rVV10 predicts that ZnGe3O4 (Pmm2) has a calculated band-gap energy of 1.0 eV.

Experiment gives unstrained LaAlO3 (R-3c) a band gap of 5.6 eV (single crystal, optical measurement). r2SCAN predicts that rhombohedral perovskite LaAlO3 (biaxial ε_∥ = -4.5%, (0001) plane) has a calculated band-gap energy of 3.9 eV.

optB88-vdW predicts that ZnAl2SnO6 (P-3m1, trigonal) has a calculated band-gap energy of 0.0 eV.

HSE06 gives YLu3Sb2Te2 (Cm, monoclinic) a calculated band-gap energy of 0.0 eV.

HSE06 predicts that PdSe2F (C2221) (+3% uniaxial strain along [100], other dimensions held) has a calculated band-gap energy of 0.0 eV.

HISS predicts that CH2N4 (P1, triclinic) (at a pressure of 2 GPa) has a calculated band-gap energy of 6.7 eV.

DD-RSH-CAM predicts that Cs2BaCd2Se4 (C2/m, monoclinic) has a calculated band-gap energy of 3.1 eV.

HSE06+D3 gives AgHS (Aem2, orthorhombic) (biaxial ε_∥ = -0.75%, (100) plane) a calculated band-gap energy of 3.0 eV.

vdW-DF-cx predicts that Ca2Pb3O8 (C2/m, monoclinic) has a calculated band-gap energy of 1.3 eV.

HSE06 gives Mg4InGaNb2N8 (Pm, monoclinic) a calculated band-gap energy of 4.0 eV.

r2SCAN gives Sc4GeO8 (C2/m, monoclinic) a calculated band-gap energy of 4.0 eV.

PBEsol gives Hf2Ru6B (Fm-3m, cubic) (constrained to the Nb2Ru6B lattice) a calculated band-gap energy of 0.0 eV.